First-principles data

Compound; Symmetry; Case; Method; Remark; Result; observed
HfMoS6Sn; P3m1; at a pressure of 4 GPa; OFR2; -; electronic DOS in a window of about ±0.2 eV centered on the Fermi energy 0.199 states/eV per atom; -
C4Cr4Sc; I4/m; -; r2SCAN; -; electronic DOS in a window of about ±0.2 eV centered on the Fermi energy 0.744 states/eV per atom; -
CuNSTi; R-3m; keeping the CuHfNS lattice; TASK; -; electronic DOS in a window of about ±0.2 eV centered on the Fermi energy 0.248 states/eV per atom; -
gamma′-AlNi3; Pm-3m; uniaxial strain ∥ [111]: -1.6%; HSE06; -; "electronic DOS in a window of about ±0.2 eV centered on the Fermi energy 0.209 states/eV per atom; spin polarization ratio near the Fermi energy 15.44 %; largest local magnetic moment (spin contribution) 0.556 Bohr magnetons"; unstrained AlNi3 (cubic Cu3Au type (L1_2), Pm-3m): ordered moment 0.075 μB (for Ni, magnetisation)
RuZn; P4/mmm; keeping the FeZn lattice; vdW-DF-cx+SOC; -; electronic DOS in a window of about ±0.2 eV centered on the Fermi energy 1.216 states/eV per atom; -
CuGeLa; P-6m2; keeping the UCuGe lattice; PBEsol+SOC; -; electronic DOS in a window of about ±0.2 eV centered on the Fermi energy 0.616 states/eV per atom; -
AuCaHg3; I4mm; keeping the CaAuZn3 lattice; r2SCAN; -; electronic DOS in a window of about ±0.2 eV centered on the Fermi energy 0.374 states/eV per atom; -
MgNi5Sn; P4/mmm; on the lattice of MgPd5Sn; PBEsol; -; "electronic DOS in a window of about ±0.2 eV centered on the Fermi energy 1.252 states/eV per atom; spin polarization ratio near the Fermi energy -53.00 %; Voigt–Reuss–Hill shear modulus 23.09 GPa; polycrystalline Young's modulus (Hill) 57.56 GPa; C11 53.85 GPa; C12 20.15 GPa"; -
Ti2BiSb3; Fmm2; +1% biaxial strain in the (001) plane, other dimensions held; HSEsol; -; electronic DOS in a window of about ±0.2 eV centered on the Fermi energy 0.197 states/eV per atom; -
LaNiO3; R-3c; +2.4% uniaxial strain along [1-100], other dimensions held; PBEsol; doubtful: the average over energy may be far from the value at the Fermi level itself, and can even change the other way; electronic DOS in a window of about ±0.2 eV centered on the Fermi energy 0.406 states/eV per atom; -
CoNi2Ru; Imm2; uniaxial strain ∥ [001]: +0.75%; r2SCAN; -; "electronic DOS in a window of about ±0.2 eV centered on the Fermi energy 0.901 states/eV per atom; average electron speed at the Fermi level 2.991 10⁵ m/s; spin polarization ratio near the Fermi energy -53.68 %; largest local magnetic moment (spin contribution) 1.880 Bohr magnetons"; -
FeGeO3; Cmcm; -; PBEsol; -; "electronic DOS in a window of about ±0.2 eV centered on the Fermi energy 0.471 states/eV per atom; spin polarization ratio near the Fermi energy -98.84 %; largest local magnetic moment (spin contribution) 3.558 Bohr magnetons"; -
Hf2TaS5Te; Cm; -; HSE06+D3(BJ); -; electronic DOS in a window of about ±0.2 eV centered on the Fermi energy 0.245 states/eV per atom; -
Hg5Al2; I4/mmm; at 2.5 GPa; LDA; -; electronic DOS in a window of about ±0.2 eV centered on the Fermi energy 0.345 states/eV per atom; -
Pt4Ag3Sn; I4/mmm; -2.4% biaxial strain in the (110) plane; AM05; doubtful: the k-mesh, or the interpolation on it, may be too coarse; electronic DOS in a window of about ±0.2 eV centered on the Fermi energy 0.349 states/eV per atom; -
Cd2Se3Sn; P-3m1; -; optPBE-vdW; -; electronic DOS in a window of about ±0.2 eV centered on the Fermi energy 0.112 states/eV per atom; -
IrPtNiGa; P4/nmm; -; HISS; doubtful: it relaxed to a cell whose proportions differ from the given one's by over 8%; "electronic DOS in a window of about ±0.2 eV centered on the Fermi energy 0.176 states/eV per atom; spin polarization ratio near the Fermi energy -0.87 %; largest local magnetic moment (spin contribution) 1.350 Bohr magnetons"; -
HfSe6SnZr; P3m1; -; LDA; -; electronic DOS in a window of about ±0.2 eV centered on the Fermi energy 0.403 states/eV per atom; -
CN; P-6m2; -; PBEsol; -; "electronic DOS in a window of about ±0.2 eV centered on the Fermi energy 0.161 states/eV per atom; average electron speed at the Fermi level 12.72 10⁵ m/s; energy relative to the Pnnm phase 2792 meV/atom"; -
AlNi4Si3Y2; P-4m2; -; r2SCAN-L; -; electronic DOS in a window of about ±0.2 eV centered on the Fermi energy 0.544 states/eV per atom; -
NiPtTiZn; I-4m2; -; r2SCAN; -; "electronic DOS in a window of about ±0.2 eV centered on the Fermi energy 0.422 states/eV per atom; average electron speed at the Fermi level 1.988 10⁵ m/s"; -
Zr2CrAg; P4/mmm; +2% biaxial strain in the (001) plane; rSCAN; -; "electronic DOS in a window of about ±0.2 eV centered on the Fermi energy 0.945 states/eV per atom; average electron speed at the Fermi level 3.224 10⁵ m/s"; -
Ni4ScZn; F-43m; +1.5% (001) biaxial strain; HISS; -; "electronic DOS in a window of about ±0.2 eV centered on the Fermi energy 0.374 states/eV per atom; strain-induced change in total energy 3.823 meV/atom; mean biaxial stress (tension positive) 3.170 GPa"; -
Hf2RhV3; R-3m; +0.5% (0001) biaxial strain; vdW-DF2; -; electronic DOS in a window of about ±0.2 eV centered on the Fermi energy 0.755 states/eV per atom; -
rhombohedral P; -; uniaxial strain ∥ [1-100]: -1%; HSE06+D3(BJ); -; electronic DOS in a window of about ±0.2 eV centered on the Fermi energy 0.118 states/eV per atom; -
Hf2MoSi2; C2/m; keeping the Hf2FeSi2 lattice; PBEsol; -; electronic DOS in a window of about ±0.2 eV centered on the Fermi energy 0.632 states/eV per atom; -
F5OV2; C2; ε_biax = -3.6% in the (001) plane, all other strains zero; PBEsol; -; "electronic DOS in a window of about ±0.2 eV centered on the Fermi energy 0.539 states/eV per atom; spin polarization ratio near the Fermi energy 100 %; strain-induced change in total energy 4.932 meV/atom; mean biaxial stress (tension positive) -1.775 GPa"; -
Se4Sr2V; I4/mmm; -; PBEsol; -; "electronic DOS in a window of about ±0.2 eV centered on the Fermi energy 0.459 states/eV per atom; spin polarization ratio near the Fermi energy 78.51 %; largest local magnetic moment (spin contribution) 0.949 Bohr magnetons"; -
AgAl4Cu2Ir; P3m1; uniaxial strain ∥ [0001]: +1.6%; PBEsol; -; "electronic DOS in a window of about ±0.2 eV centered on the Fermi energy 0.234 states/eV per atom; strain-induced change in total energy 2.630 meV/atom; uniaxial normal stress (compression negative) 3.265 GPa"; -
Lu3As2Se; P-3m1; on the lattice of Sc3As2Se; MS-B86bl; -; electronic DOS in a window of about ±0.2 eV centered on the Fermi energy 0.212 states/eV per atom; -
C4Ta3Zr; C2/m; uniaxial strain ∥ [100]: +0.8%; r2SCAN; -; "electronic DOS in a window of about ±0.2 eV centered on the Fermi energy 0.284 states/eV per atom; strain-induced change in total energy 1.014 meV/atom; uniaxial normal stress (compression negative) 3.738 GPa"; -
ordered Zr0.75Ti0.25As; P3m1; at a pressure of 2.5 GPa; HSE06; -; electronic DOS in a window of about ±0.2 eV centered on the Fermi energy 0.256 states/eV per atom; -